First-principles data

- C18H8N4O2 (C2/m), uniaxial [100] strain of -1%: SevenNet-0+D3(BJ) (machine-learned potential) V/N 9 Å³ per atom [measured: unstrained C18H8N4O2 (C2/m): volume 10.04 Å³/atom (296 K, diffraction)]
- Sc2AsSbO8 (Cmmm): DFT (r2SCAN) V/N 11 Å³ per atom
- Sn4Pb2STe5 (P3m1), uniaxial [11-20] strain of +1.5%: hybrid DFT (HSE06) V/N 32 Å³ per atom
- KYO2 (P63/mmc), P = 10 GPa: DFT-PBEsol V/N 14 Å³ per atom
- Hf2ZrNi4Si4 (Immm), uniaxial [001] strain of -1%: DFT (r2SCAN) V/N 14 Å³ per atom
- AgI3 (R-3m), P = 3 GPa: DFT-PBEsol V/N 34 Å³ per atom
- ordered GaP0.2As0.8 (Imm2): MACE-MPA-0 (machine-learned potential) V/N 23 Å³ per atom
- Co6NiTa2Si2 (P3m1): DFT-PBEsol V/N 12 Å³ per atom